Simulation summary

Crystal, Symmetry, System, Method, Remark, Result, measured
Ga2B2P3Sb, R3m, -, HSE06, -, "calculated direct gap E_g,dir 1.307 eV", -
C6H2Br2N2O, P212121, at 2 GPa, HSE06+D3, -, calculated energy gap 2.73 eV, -
Sb3GaPAs3, Cm, on the lattice of In3GaPAs3, LDA, -, density of electronic states g(E) within roughly 0.2 eV on either side of the Fermi level 0.404 states/eV per atom, -
Co2Au2GaSb, P-6m2, -, PBEsol, -, formation enthalpy 0.08 eV per atom, -
Ti2MnIn, P4/mmm, at 4 GPa, MS2, -, cell volume per atom 15.3 Å³ per atom, -
PdAu6In2, C2/m, -, SevenNet-l3i5 (machine-learned potential), -, K_0 115 GPa, -
Zr2SSe3, Pmm2, -, vdW-DF-C09, doubtful: it includes the strain energy of another functional's geometry, formation enthalpy -1.37 eV per atom, -
Cu2Zn2SSe3, Cmmm, -, HSE06, doubtful: it includes the strain energy of another functional's geometry, formation enthalpy -0.27 eV per atom, -
PdNb2S6, C2/m, -1% uniaxial strain along [010], r2SCAN+D3(BJ), -, cell volume per atom 19.2 Å³ per atom, -
Fe7Ge, Fm-3m, on the lattice of Ni7Ge, HSE06, -, calculated energy gap 0.00 eV, -
SnTaMoS6, P3m1, at 4.5 GPa, HSE06, -, calculated energy gap 0.00 eV, -
Pb6S5Se, C2/m, +1.6% uniaxial strain along [100], r²SCAN, -, cell volume per atom 27.3 Å³ per atom, -
Ag2SiSe2S, Cmc21, -, vdW-DF2, -, m_e* 0.12 m_e, -
Fe3As, Pm-3m, -, PBEsol, -, magnetization M 1.56 Bohr magnetons per atom, -
Sc3As2S, P63/mmc, -, SCAN+rVV10, doubtful: it includes the strain energy of another functional's geometry, formation enthalpy -1.76 eV per atom, -
NaSrFe2F7, Imma, -, PBE+U, -, maximum site-projected spin moment 3.790 Bohr magnetons, -
Mg3BN3, P4/mmm, -, PBEsol, -, strong-absorption onset (α = 10 μm⁻¹) 3.278 eV; reflectance R at λ = 589 nm 16.07 %; real refractive index (589 nm) 2.332; extinction coefficient k at 589 nm 0.111; real refractive index (193 nm) 2.405; extinction coefficient k at 193 nm 1.026, -
Gd3MgCd12, P-6m2, -, HSE06, -, density of electronic states g(E) within roughly 0.4 eV on either side of the Fermi level 0.398 states/eV per atom; spin polarization ratio near the Fermi energy -12.40 %; maximum site-projected spin moment 7.327 Bohr magnetons, -
SnSiO4, Cc, +4.5% shear strain between [001] and [010], rigid-ion Morse (force field), doubtful: it relaxed to a cell whose proportions differ from the given one's by over 8%, strain energy -0.612 meV per atom; shear component of the stress tensor -0.176 GPa, -
Ta2MnRu, P4/mmm, -, SOGGA, -, cell volume per atom 14.6 Å³ per atom, -
pyrite-type GeN2, -, -0.5% biaxial strain in the (001) plane, r²SCAN, -, hole conductivity effective mass (directional harmonic mean) 0.527 m_e; strain energy 0.986 meV per atom; mean biaxial stress (tension positive) -3.247 GPa, -
LiZn2AlSe4, I-4, -, HSE06, -, formation enthalpy -1.05 eV per atom, -
C8H6Te2, P21/c, at 0.5 GPa, rVV10, -, cell volume per atom 12.9 Å³ per atom, -
C8H10FNO, P-1, -, HSE06+D3, -, calculated energy gap 4.13 eV, -
Be8CoIrAl2, P-4m2, -1% uniaxial strain along [100], HSE06, "doubtful: the k-points may have missed a band edge, or a crossing of bands", "calculated direct gap E_g,dir 0.964 eV", -
Cu3AsS4, Pmm2, -, HSE06, -, density of electronic states g(E) within roughly 0.4 eV on either side of the Fermi level 0.325 states/eV per atom, -
lead(II) telluride (PbTe), P63/mmc, -, LDA, -, cell volume per atom 39.9 Å³ per atom, PbTe (Fm-3m): volume = 33.90 Å³/atom (diffraction)
BaSrZrS4, P21/m, -, MS1, -, hole conductivity effective mass (directional harmonic mean) 1.464 m_e, -
Rb2KAs, P63/mmc, +0.5% biaxial strain in the (0001) plane, HSE06, -, calculated energy gap 0.48 eV, -
LaNi2Sb2, I4/mmm, -, SevenNet-0 (machine-learned potential), -, lowest optical phonon frequency at Γ (imaginary shown as negative) -37.68 cm-1, -
Cs2TlAs, Amm2, -, CAM-B3LYP, -, cell volume per atom 45.6 Å³ per atom, -
V2WCr2, R-3m, -, r²SCAN, -, K_0 247 GPa, -